First-principles data

monoclinic Re4S5Te3 (space group Pm) | PBE+D3(BJ) | D_calc: 8.996 g/cm³ | ⟨dNN⟩: 2.460 Å | a: 5.890 Å | unit-cell edge length b: 3.131 Å | c-axis lattice parameter: 12.90 Å | angle β between the conventional lattice vectors a and c: 92.46 degrees
tetragonal MgZn5P4 (space group P-42m) | DFT (PBE) | D_calc: 4.129 g/cm³ | ⟨dNN⟩: 2.475 Å | a: 5.789 Å | c-axis lattice parameter: 5.702 Å | average P-site bond length (6 nearest neighbors): 2.495 Å
hexagonal PbC6 (space group P6/mmm) | DFT (PBE) | D_calc: 3.850 g/cm³ | ⟨dNN⟩: 1.800 Å | a: 4.249 Å | c-axis lattice parameter: 7.706 Å | average Pb-site bond length (18 nearest neighbors): 4.153 Å
cubic YP (space group F-43m) | DFT (PBEsol) | D_calc: 3.304 g/cm³ | ⟨dNN⟩: 2.695 Å | a: 6.223 Å | shortest interatomic distance involving Y: 2.695 Å [measured: YP (Fm-3m): density 4.32 g/cm³ (X-ray)]
Ba2FeWO6 (space group Fm-3m) | DFT (PBEsol) | D_calc: 7.745 g/cm³ | ⟨dNN⟩: 2.141 Å | a: 8.059 Å | average Fe-site bond length (6 nearest neighbors): 2.084 Å [measured: a = 8.135 Å (diffraction)]
Pt4S7Te (space group R3m) | DFT (PBEsol) | D_calc: 7.311 g/cm³ | ⟨dNN⟩: 2.394 Å | a: 7.247 Å | c-axis lattice parameter: 16.96 Å | average Pt-site bond length (6 nearest neighbors): 2.415 Å
orthorhombic TiSi2O6 (space group C222) | DFT-LDA | D_calc: 2.379 g/cm³ | ⟨dNN⟩: 1.638 Å | a: 5.134 Å | unit-cell edge length b: 9.371 Å | c-axis lattice parameter: 5.803 Å | average Ti-site bond length (4 nearest neighbors): 1.787 Å
monoclinic Pt2Mo2SeTe7 (space group Pm) | r2SCAN+rVV10 | D_calc: 8.339 g/cm³ | ⟨dNN⟩: 2.661 Å | a: 6.571 Å | unit-cell edge length b: 3.742 Å | c-axis lattice parameter: 12.75 Å | angle β between the conventional lattice vectors a and c: 99.12 degrees